Calculated properties

compound, space group, case, functional, result, lab value
Al₆As₅Sb, Cm, -, HSE06 hybrid DFT, ΔHf -0.29 eV atom⁻¹, -
MgC2, C2/m, -, G0W0+BSE, electron–hole binding energy of the lowest direct excitonic state 0.743 eV; photon energy of the first optically allowed exciton resonance 4.819 eV; BSE refractive index at 589 nm 2.148, -
cuprite cuprous oxide, -, +3% strain applied along the [110] axis, MS0, strain energy Es 1.226 meV atom⁻¹; σ_uniaxial (tensile > 0) 0.868 GPa, -
Au₃Br₆CsNa₂, C2/m, -, DFT (PBEsol), average high-frequency dielectric constant 2.930; orientationally averaged refractive index in the long-wavelength limit 1.712, -
thortveitite (Sc2Si2O7), C2/m, -1.5% biaxial strain in the (100) plane, r2SCAN meta-GGA, lattice parameter a 6.576 Å; lattice constant b 8.372 Å; c-axis lattice parameter 4.618 Å; ρ 3.448 g/cm³; mean nearest-neighbor separation 1.703 Å; d_min(O–first shell) 1.611 Å, "Sc2Si2O7 (C2/m): a = 6.503, b = 8.498, c = 4.682 Å (structure refinement, on the paper's own axes); unstrained Sc2Si2O7 (C2/m): density 3.39 g/cm³"
Ga2Al4N3As3, Cm, -0.8% uniaxial strain along [100], PET-MAD-S 1.6 (machine-learned potential), atomic volume 16.0 Å3/atom, -
Ni₃Ta, Pm3̄n, -, PET-OMAD-S (machine-learned potential), atomic volume 12.2 Å3/atom, Ni3Ta (Pmmn): volume 12.22 Å³/atom (diffraction)
CdIn₄P₄S, R3m, -, B1WC, calculated bandgap 1.26 eV, -